Co2 Cu1 Fe1 [#123]
functional: PET-OMat-S (machine-learned potential)
formation energy: 0.07 eV per atom

ordered Rb<sub>0.5</sub>Li<sub>0.5</sub>S [#156]
functional: HSE06@PBE
calculated bandgap: 2.18 eV

cubic ZnIn2S4 [Fd-3m]
functional: MACE-MPA-0 (machine-learned potential)
formation energy: -0.63 eV per atom

TiO2 [P42/mnm], on the lattice of SnO2
functional: PET-MAD-S 1.6 (machine-learned potential)
isotropic shear modulus μ (Hill approximation): 87.52 GPa
Hill Young's modulus E<sub>H</sub>: 209.2 GPa
elastic constant C<sub>11</sub>: 170.4 GPa
elastic constant C<sub>12</sub>: 41.78 GPa
elastic constant C<sub>13</sub>: 100.4 GPa
elastic constant C<sub>33</sub>: 282.7 GPa
measured: unstrained TiO2 (P42/mnm): C12 = 177 GPa; unstrained TiO2 (rutile, P42/mnm): shear modulus = 115 GPa (isotropic average), Young's modulus = 283 GPa (ceramic), C11 = 273 GPa (single crystal, 293 K), C13 = 148 GPa, C33 = 460 GPa (single crystal)

C2 Ge1 Si2 [#160], (0001)-plane biaxial strain: +1.6%
functional: LAK
mean density of states in a window of roughly ±0.2 eV centred on E<sub>F</sub>: 0.106 states/eV per atom

CuRuSeTe [R3m]
functional: PET-OMat-S (machine-learned potential)
elastic constant C<sub>11</sub>: 84.45 GPa
elastic constant C<sub>12</sub>: 74.53 GPa
elastic constant C<sub>13</sub>: 79.25 GPa
elastic constant C<sub>33</sub>: 102.7 GPa
elastic constant C<sub>44</sub>: -10.97 GPa

LaTaO<sub>4</sub> (lanthanum tantalate) [#115]
functional: r2SCAN meta-GGA
remark: doubtful: it includes the strain energy of another functional's geometry
formation energy: -3.19 eV per atom

Co1 Cu1 In1 [#156], (0001)-plane biaxial strain: +1%
functional: GGA-PBE
mean density of states in a window of roughly ±0.2 eV centred on E<sub>F</sub>: 0.747 states/eV per atom

Ag1 Na1 Se1 [#47], P = 15 GPa
functional: WC
atomic volume: 21.5 A^3/atom

h-BN [P63/mmc], -1% biaxial strain in the (0001) plane
functional: GFN1-xTB (tight binding)
atomic volume: 9.0 A^3/atom
measured: unstrained BN (P63/mmc): volume = 9.04 Å³/atom (diffraction)

NbMnP [Pnma]
functional: GGA-PBE
maximum atom-resolved spin moment: 1.170 μB
measured: ordered moment = 1.2 μB (orthorhombic Pnma, for Mn, earlier magnetic structure determination)

NaLaTi2O6 [P4/mmm]
functional: GGA-PBE
calculated minimum direct band gap: 2.220 eV

ordered Sc<sub>0.25</sub>In<sub>0.75</sub>N [#221]
functional: GGA-PBEsol
ν<sub>VRH</sub>: 0.246
longitudinal wave speed c<sub>L</sub> in a polycrystal: 6.511 km/s
transverse acoustic velocity v<sub>T</sub> in polycrystalline form: 3.780 km/s
Debye temperature from elastic constants: 538.5 K

MgZn2-type TiZn<sub>2</sub>, (0001)-plane biaxial strain: +3%
functional: BLYP
remark: doubtful
mean density of states in a window of roughly ±0.4 eV centred on E<sub>F</sub>: 1.149 states/eV per atom

Mg4ZnCdO6 [Pm], +1% biaxial strain in the (001) plane
functional: GGA-PBE
remark: doubtful
hole effective mass (harmonic mean over directions): 1.998 m0

Cu2GaBS4 [I-4]
functional: PET-MAD-S 1.6 (machine-learned potential)
bulk modulus: 93 GPa

SrLuAl4Ge4 [P2/m]
functional: GGA-PBE
mean density of states in a window of roughly ±0.2 eV centred on E<sub>F</sub>: 0.210 states/eV per atom

Cs2MnNiI6 [P-3m1]
functional: GGA-PBE
cell length a: 8.280 angstrom
length of lattice vector c: 6.879 angstrom
theoretical density: 4.638 g/cm3
⟨d<sub>NN</sub>⟩: 3.072 angstrom

pirquitasite (silver zinc tin sulfide) [#82]
functional: r2SCAN meta-GGA
formation energy: -0.50 eV per atom

Al2 Ba1 Hf1 O6 [#123]
functional: r2SCAN meta-GGA
hole effective mass (harmonic mean over directions): 2.109 m0

WMoS4, sheet, +3% uniaxial strain in its plane, at right angles to a shortest lattice vector, other dimensions held
functional: GFN1-xTB (tight binding)
calculated bandgap: 1.38 eV

Cd2 S3 Zn1 [#44]
functional: GGA-PBEsol
remark: doubtful: it includes the strain energy of another functional's geometry
formation energy: -0.71 eV per atom

ZnO (zinc(II) oxide) [#136]
functional: GGA-PBE
hole effective mass (harmonic mean over directions): 0.418 m0
measured: ZnO (wurtzite, P63mc): hole mass = 0.59 m_e (single value)

ScMn6Sn6 [P6/mmm], no spin
functional: optB86b-vdW
remark: doubtful
mean density of states in a window of roughly ±0.4 eV centred on E<sub>F</sub>: 1.645 states/eV per atom

Cr1 N3 Ti1 Zr1 [#156]
functional: GGA-PBEsol
remark: not the ground state; doubtful
maximum atom-resolved spin moment: 1.776 μB

AlPS<sub>4</sub> (aluminum thiophosphate) [#112], (001)-plane biaxial strain: +2.4%
functional: PET-MAD-S 1.6+D3(BJ) (machine-learned potential)
atomic volume: 24.5 A^3/atom
measured: unstrained AlPS4 (P222): volume = 23.99 Å³/atom (diffraction)

Mg6 S5 Te1 [#156]
functional: HSE06@PBE
calculated bandgap: 1.93 eV

SiC (silicon carbide) [#187]
functional: RPBE+D3
mean density of states in a window of roughly ±0.2 eV centred on E<sub>F</sub>: 0.285 states/eV per atom
mean Fermi velocity ⟨v<sub>F</sub>⟩: 10.80 10⁵ m/s
structural energy difference relative to the Cm form: 568.0 meV atom⁻¹

WS<sub>2</sub> (tungsten disulphide) [#194], under biaxial strain of +3% in the (0001) plane, other dimensions fixed
functional: PBE+D3(BJ)
remark: without LO-TO splitting
highest phonon wavenumber at q = 0 (without LO–TO splitting): 422 cm⁻¹
measured: WS2 (P63/mmc): highest zone-centre phonon = 438 cm⁻¹ (at 300 K, by infrared reflectance, on a pressed pellet)

ordered Ga<sub>1.5</sub>Al<sub>0.5</sub>O<sub>3</sub> [#146]
functional: r2SCAN meta-GGA
atomic volume: 9.3 A^3/atom

MgTlH3 [Pm-3m], +1% biaxial strain in the (110) plane
functional: GGA-PBE
calculated bandgap: 0.92 eV

Hg1 Mn3 Te4 [#164], ferromagnetic
functional: rSCAN
mean density of states in a window of roughly ±0.4 eV centred on E<sub>F</sub>: 0.473 states/eV per atom
spin polarisation in the vicinity of the Fermi level: 33.15 %
maximum atom-resolved spin moment: 4.017 μB